DFT results

Compound, Symmetry, System, Theory, Result, lab value
Ba2La2NiTe2O12, "R-3, no. 148", -, r2SCAN+U and HSE06, strongest infrared line 368 cm-1; strongest infrared line's intensity 4110 km/mol; total infrared intensity 13236 km/mol; highest polar longitudinal frequency 729 cm-1, -
Sb3O2F5, "P2/c, no. 13", -, r2SCAN+rVV10, volume 16 Å³/atom, volume 16.76 Å³/atom (diffraction)
Cu2ZnO4, Fd-3m, -, HSE06 hybrid DFT, electronic permittivity 7.90; refractive index 2.81; birefringence 0.000; reflectance below the gap 0.226; electronic polarisability 11.8 Å³ per formula unit, -
Sc2Se3, "C2/m, no. 12", holes, HSE06 with spin–orbit coupling, Seebeck coefficient at 300 K (doping 1e+18 per cm³) 439 μV/K; Seebeck coefficient at 300 K (doping 1e+19 per cm³) 247 μV/K; Seebeck coefficient at 300 K (doping 1e+20 per cm³) 90 μV/K; Seebeck coefficient at 300 K (doping 1e+21 per cm³) 25 μV/K, -